We ran r2SCAN+rVV10 on Cs8PdI6 in P4/mmm and found that its cell volume per atom is 47.7 Å^3/atom.
When Hf2SnN4 in Imma is calculated with r²SCAN, the cell volume per atom is 13.3 Å^3/atom.
When K8OSe3 in I4/mmm is calculated with SCAN, the cell volume per atom is 32.7 Å^3/atom.
When ordered Sn0.025Ge0.625Si0.35 in P-4 is calculated with r²SCAN, the cell volume per atom is 22.0 Å^3/atom.
When CsPbSi2O4Cl in P-3m1 is calculated with r²SCAN, the cell volume per atom is 24.7 Å^3/atom.
When Ti12(PO4)N12 in I-43m is calculated with r²SCAN, the cell volume per atom is 10.1 Å^3/atom.
In experiments on CaNb2O6 (Pbcn), the volume is 12.41 Å³/atom (diffraction). We ran r²SCAN on CaNb2O6 in Pbcn and found that its cell volume per atom is 12.6 Å^3/atom.
When FeAlN2 in P3m1 is calculated with r²SCAN, the cell volume per atom is 10.9 Å^3/atom.
When PdSnTe3 in Pnma is calculated with r2SCAN+rVV10, the cell volume per atom is 27.7 Å^3/atom.
When Cs3SiB11H2 in Cmcm is calculated with r2SCAN+rVV10, the cell volume per atom is 14.3 Å^3/atom.
When Ba10La2Cu3O6N6 in C2/m is calculated with r²SCAN, the cell volume per atom is 20.6 Å^3/atom.
We ran r2SCAN+U+rVV10 on GeV2F12 in P2_1 and found that its cell volume per atom is 11.9 Å^3/atom.
We ran r²SCAN on Hf2Zr2Hg2C3 in P-3m1 and found that its cell volume per atom is 15.9 Å^3/atom.
We ran r²SCAN on Mg3Pt5Be in P-62m and found that its cell volume per atom is 14.8 Å^3/atom.
When GdAg7HgSn3Te4Se8 in P1 is calculated with r²SCAN, the cell volume per atom is 29.7 Å^3/atom.
We ran r²SCAN on Co15RuAl15B in Cm and found that its cell volume per atom is 11.2 Å^3/atom.
In the lab, SbO(PO4) (C2/c) shows a volume of 12.35 Å³/atom (diffraction). When SbO(PO4) in C2/c is calculated with r2SCAN+rVV10, the cell volume per atom is 12.3 Å^3/atom.
We ran r²SCAN on Zr3Fe5Al in P6_3/mmc and found that its cell volume per atom is 15.2 Å^3/atom.
We ran HSE06+D3 on Bi4Te3Se3 in R3m and found that its cell volume per atom is 29.7 Å^3/atom.
We ran r²SCAN on Ni6CdZnB4 in P6_422 and found that its cell volume per atom is 9.8 Å^3/atom.
We ran HSE on Zn2Sn2As3N in C2 and found that its cell volume per atom is 21.8 Å^3/atom.
We ran r²SCAN on Ti2AsTe in P-6m2 and found that its cell volume per atom is 20.1 Å^3/atom.
We ran r²SCAN on CoV(BO3)2 in R-3 and found that its cell volume per atom is 8.8 Å^3/atom.
When YCdTiO4F in Pnma is calculated with HSE, the cell volume per atom is 13.7 Å^3/atom.
When Sc2TeSe2 in Fddd is calculated with r2SCAN+rVV10, the cell volume per atom is 25.9 Å^3/atom.
We ran r2SCAN+rVV10 on FeSb2Se4 in C2/m and found that its cell volume per atom is 25.3 Å^3/atom.
We ran r²SCAN on Cu3WAsSe3 in Cmm2 (spin-restricted) and found that its cell volume per atom is 21.8 Å^3/atom.
When UZr23CO23N16 in Pm is calculated with r2SCANh, the cell volume per atom is 14.3 Å^3/atom.
Experiment gives CuInSe2 (I-42d) a volume of 24.29 Å³/atom (diffraction). When CuInSe2 in P3m1 is calculated with r2SCAN+rVV10, the cell volume per atom is 22.0 Å^3/atom.
We ran r2SCAN+rVV10 on Pa2SnO6 in P-1 and found that its cell volume per atom is 14.3 Å^3/atom.
When Ca2GaPN4 in I-4 is calculated with r²SCAN, the cell volume per atom is 12.4 Å^3/atom.
When Ca4GeTe2 in I-42d is calculated with r2SCAN+rVV10, the cell volume per atom is 28.8 Å^3/atom.